DFT results

## Rb2PtC2 (P-3m1), keeping the K2PtC2 lattice
DFT-PBE results
remark: doubtful
⟨ε_∞⟩: 6.777
isotropically averaged refractive index n(λ → ∞): 2.603

## GaAlNAs (Pmm2)
DFT-PBE results
mean atomic volume: 16.5 Å3/atom

## SnPt2Te6 (P-3m1), -1.6% uniaxial strain along [0001]
optB88-vdW results
density of states within about 0.2 eV of the Fermi energy: 0.479 states/eV per atom
E_strained − E_unstrained: 0.776 meV atom⁻¹
longitudinal stress in uniaxial tension (+) or compression (−): -0.554 GPa

## rutile-type ZrO2 (P42/mnm), +1% biaxial strain in the (001) plane
DFT-PBEsol results
remark: without LO-TO splitting
highest phonon wavenumber at q = 0 (without LO–TO splitting): 752 cm-1
observed: unstrained ZrO2 (monoclinic, P21/c): highest zone-centre phonon 753 cm⁻¹ (powder, Raman spectroscopy)

## Sc2AlBiO6 (R3), +2% biaxial strain in (0001), no Poisson relaxation
DFT-PBEsol results
E_strained − E_unstrained: 12.08 meV atom⁻¹
mean in-plane stress (negative in compression): 8.299 GPa

## ZrNbW2N4 (Pmm2), -1.5% biaxial strain in the (001) plane
PET-OMat-S (machine-learned potential) results
mean atomic volume: 10.6 Å3/atom

## sodium chloride
DFT-PBEsol results
low-frequency dielectric constant: 6.0
observed: static permittivity 6 (rock salt)

## thallium bromide, two-dimensional crystal
DFT-PBE results
valence band maximum below the vacuum level: 5.42 eV

## In2AlSb3 (P3m1)
revPBE+D3(BJ) results
θ_D from the mean sound velocity: 216.2 K

## ordered Sc0.5Ga0.5N (R-3m), +3% [11-20] uniaxial strain, lateral dimensions fixed
DFT (LDA) results
CBM effective mass: 0.51 mₑ

## Y2PCl3 (P4/mmm), +1.5% biaxial strain in the (100) plane
DFT-PBEsol results
lattice parameter c: 5.309 Å
density ρ: 3.253 g/cm³
average nearest-neighbor distance: 2.679 Å
shortest Y–neighbor distance in the first coordination shell: 2.655 Å
maximum first-shell bond length around yttrium: 2.777 Å
strain along the (100) plane normal: -0.271 %

## tin carbide (P6_3mc), initial space group P63mc, form 1
HSE06+D3(BJ) results
calculated E_g (direct): 1.525 eV